Simulation summary

When bulk NaF (NaCl structure, Fm-3m) is measured, the band gap is 11.6 eV. Within HSE06@PBE, the (001) surface of rock-salt NaF (Fm-3m) (11.4 Å film) is found to have a calculated band gap of 7.8 eV.
Experiment gives In2S3 (β, I41/amd) a band gap of 2.0 eV. In2S3 (R-3c) was studied in HSE06@PBE, where its calculated band gap equals 1.5 eV.
Ni2Ag3 (#12) was studied in revPBE, where its calculated band gap equals 0.0 eV.
In experiments on NiWO4 (P2/c), the band gap is 3.0 eV (monoclinic wolframite, powder, 300 K, optical absorption). NiWO4 (#13) was studied in HSE06, where its calculated band gap equals 3.2 eV.